[r²SCAN+rVV10] YMn3Ga4O12 (Im-3) (remark: not the ground state; doubtful): electron effective mass m* = 7.33 m₀
[SevenNet-l3i5 (machine-learned potential)] La2PdAgGe2 (P-6m2), (11-20) surface, 6.6 Å film: E_surf = 1.0 J/m²
[N12] Cu2InAlS2Se2 (P1), Ti substituting for In, 1 in 4: net spin magnetization integrated over the cell = 1 μ_B, largest atomic spin magnetic moment = 0.838 μ_B
[PBEsol] Sc3CoAl5 (Amm2, orthorhombic), Ni dopant on a Co site, on 1 of 4 sublattice sites: average DOS within approximately ±0.4 eV of the Fermi level = 0.504 states/eV per atom
[r2SCAN] Mn3TeO8 (P2), neutral O interstitial, 24-atom cell: largest atomic shift in the host crystal = 0.720 angstrom
[PBEsol] cubic InP(110) surface (F-43m, cubic), 18.7-Å-thick slab: electron affinity (EA) = 4.3 eV [experiment: electron affinity = 4.4 eV ((110) face, derived from the photoelectric threshold)]
[HSE06] Sb2STe2, neutral S-site vacancy (3-fold site) in a sheet, 40-atom supercell, elemental reference states (remark: doubtful: the cells may differ in a second way, such as a distortion that only some of them made, so their differences needn't come from the stated change): E_form = 0.9 eV
[TM] Pt2Al (Pnma, orthorhombic) (remark: doubtful: it includes the strain energy of another functional's geometry): heat of formation = -0.8 eV atom⁻¹ [experiment: Pt2Al (Pmma): formation enthalpy = -264 kJ/mol (quoted from the de Boer 1988 and Pretorius 1991 compilations)]